{"formula": "ordered Ga₀.₈₇₅Al₀.₁₂₅S", "sg": "P3m1, No. 156", "xc": "r²SCAN+D3(BJ)", "remark": "without LO-TO splitting", "highest zone-center phonon [cm-1]": 466}
{"formula": "Sc₄PTe₄", "sg": "C2/m, No. 12", "xc": "DFT-PBEsol", "remark": "without LO-TO splitting", "highest zone-center phonon [cm-1]": 301}
{"formula": "GaCu₃Sc₂", "sg": "R-3m, No. 166", "xc": "DFT-PBEsol", "remark": "without LO-TO splitting", "highest zone-center phonon [cm-1]": 286}
{"formula": "β-GaS", "sg": "P63/mmc", "case": "+3.6% shear strain between [1-100] and [0001]", "xc": "r²SCAN+D3(BJ)", "remark": "without LO-TO splitting", "highest zone-center phonon [cm-1]": 367, "experiment": "unstrained GaS (layered hexagonal, P63/mmc): highest zone-centre phonon = 359 cm⁻¹ (Raman spectroscopy)"}
{"formula": "Mg₆SeTe₅", "sg": "R3, No. 146", "case": "+2% biaxial strain in the (10-10) plane", "xc": "DFT-HSE06", "remark": "without LO-TO splitting", "highest zone-center phonon [cm-1]": 270}
{"formula": "Cu₂MgSiS₄", "sg": "I-42m, No. 121", "case": "+2.25% biaxial strain in the (001) plane, other dimensions held", "xc": "DFT-r2SCAN", "remark": "without LO-TO splitting", "highest zone-center phonon [cm-1]": 477}
{"formula": "In₄NAs₂Sb", "sg": "P3m1, No. 156", "xc": "PET-MAD-S 1.6 (machine-learned potential)", "remark": "without LO-TO splitting", "highest zone-center phonon [cm-1]": 509}
{"formula": "AgF₂", "sg": "P2₁/c, No. 14", "xc": "DFT-PBEsol", "remark": "without LO-TO splitting", "highest zone-center phonon [cm-1]": 467}
{"formula": "YAu2Al", "sg": "Fm-3m", "xc": "DFT-PBEsol", "remark": "without LO-TO splitting", "highest zone-center phonon [cm-1]": 198}
{"formula": "Zn₂HgCd₃Te₆", "sg": "Cm, No. 8", "case": "+3% biaxial strain in the (100) plane", "xc": "DFT-HSE06", "remark": "without LO-TO splitting", "highest zone-center phonon [cm-1]": 167}
{"formula": "Sn₂Cr", "sg": "I4/mmm, No. 139", "xc": "DFT (LDA)", "remark": "without LO-TO splitting", "highest zone-center phonon [cm-1]": 220}
{"formula": "ordered In₀.₂₅Ga₀.₇₅P₀.₇₅Sb₀.₂₅", "sg": "Pm, No. 6", "case": "+6.75% shear strain between [010] and [100]", "xc": "DFT-PBEsol", "remark": "without LO-TO splitting", "highest zone-center phonon [cm-1]": 342}